{"formula": "lutetium manganite", "sg": "P63cm", "xc": "vdW-DF3-opt2", "net spin moment [Bohr magnetons per atom]": 0.27}
{"formula": "LuCo3", "sg": "R-3m", "xc": "PBEsol", "ΔEf [eV per atom]": -0.22}
{"formula": "antifluorite magnesium germanide", "experimental value": "band gap = 0.53 eV (300 K, indirect)", "xc": "vdW-DF2", "calculated electronic band gap [eV]": 0.34}
{"formula": "neodymium aluminate perovskite", "sg": "R-3c", "xc": "HSE06", "high-frequency dielectric constant": 4.07}
{"formula": "cobalt gallate", "sg": "Imma", "experimental value": "CoGa2O4 (spinel, Fd-3m): static permittivity = 9.2 (single crystal, 0.2-9.2 GHz)", "xc": "HSE06+D3", "εs": 10.1}
{"formula": "LiH", "sg": "Fm-3m", "experimental value": "highest zone-centre phonon = 592 cm⁻¹ (zone-centre TO phonon)", "xc": "PBE+D3", "remark": "without LO-TO splitting", "highest optical phonon frequency at Γ [cm^-1]": 682}
{"formula": "Fe2(SeO3)3", "sg": "P63/m", "experimental value": "a = 7.872, c = 7.326 Å (293 K, diffraction)", "xc": "PBE+D3", "remark": "D3 may have made this false", "a-axis lattice constant [Å]": 7.904, "unit-cell edge length c [Å]": 7.422}
{"formula": "perovskite cesium calcium chloride", "case": "after r2SCAN+rVV10 structural relaxation", "xc": "evGW0", "calculated electronic band gap [eV]": 8.88}
{"formula": "barium hexaboride", "sg": "Pm-3m", "xc": "PBE+D3", "B0 [GPa]": 152}
{"formula": "chalcopyrite copper aluminium diselenide", "xc": "HSE06+D3", "ΔEf [eV per atom]": -0.76}
{"formula": "Co2FeGa", "sg": "Fm-3m", "experimental value": "volume = 11.80 Å³/atom (diffraction)", "xc": "r2SCAN+D3", "volume [A^3/atom]": 11.2}
{"formula": "francisite (BiCu3O2(SeO3)2Cl)", "xc": "r2SCAN, corrected for spin-orbit coupling", "calculated electronic band gap [eV]": 1.05}
{"formula": "galena (PbS)", "sg": "Fm-3m", "experimental value": "C44 = 25 GPa (galena, single crystal, 298 K)", "xc": "rev-vdW-DF2", "elastic tensor component C33 [GPa]": 140, "elastic tensor component C44 [GPa]": 19.2, "elastic tensor component C66 [GPa]": 19.2}
{"formula": "zinc-blende InAs", "sg": "F-43m", "experimental value": "bulk modulus = 60 GPa (zincblende)", "xc": "revPBE", "B0 [GPa]": 45}
{"formula": "γ-Ge3N4", "sg": "Fd-3m", "experimental value": "Ge3N4 (phase not stated): formation enthalpy = -61.9 kJ/mol (298 K)", "xc": "PBE+D3", "ΔEf [eV per atom]": -0.05}
{"formula": "Tb4GaSbS9", "sg": "Aea2", "experimental value": "band gap = 2.44 eV (orthorhombic)", "xc": "B3LYP", "remark": "4f levels left out", "calculated electronic band gap [eV]": 3.54}
{"formula": "palladium", "sg": "Fm-3m", "experimental value": "longitudinal speed of sound = 4540 m/s (fcc, 293 K), transverse speed of sound = 1900 m/s (fcc), Debye temperature = 278.3 K (polycrystal, calorimetric, Heat capacity at 1.4-4.2 K)", "xc": "BEEF-vdW", "vL [km s⁻¹]": 4.31, "S-wave velocity VS [km s⁻¹]": 2.05, "T_Debye [K]": 269}
{"formula": "foordite tin niobate", "xc": "PBEsol", "ΔEf [eV per atom]": -2.44}
{"formula": "rhombohedral BFO", "experimental value": "ordered moment = 3.9 μB (for Fe, give or take 0.2, including the spin that spreads onto neighbouring oxygen, at 5 K, by inelastic neutron scattering, on a single crystal)", "xc": "BEEF-vdW", "spin contribution to the Fe magnetic moment [Bohr magnetons]": 3.57}
{"formula": "CaZn2N2", "sg": "P-3m1", "xc": "r²SCAN", "volume [A^3/atom]": 12.3}
{"formula": "B19 TiPd", "sg": "Pmma", "xc": "revPBE+D3", "net spin moment [Bohr magnetons per atom]": 0.00}
{"formula": "Nd3Te4", "sg": "I-43d", "experimental value": "volume = 29.95 Å³/atom (diffraction)", "xc": "LAK", "volume [A^3/atom]": 32.9}
{"formula": "CsErZnTe3", "sg": "Cmcm", "experimental value": "band gap = 2.12 eV (approximate value)", "xc": "r2SCAN, corrected for spin-orbit coupling", "remark": "4f levels left out", "calculated minimum direct energy gap [eV]": 1.54}
{"formula": "ε-cobalt monosilicide", "experimental value": "bulk modulus = 207 GPa", "xc": "r2SCAN+D4", "B0 [GPa]": 254}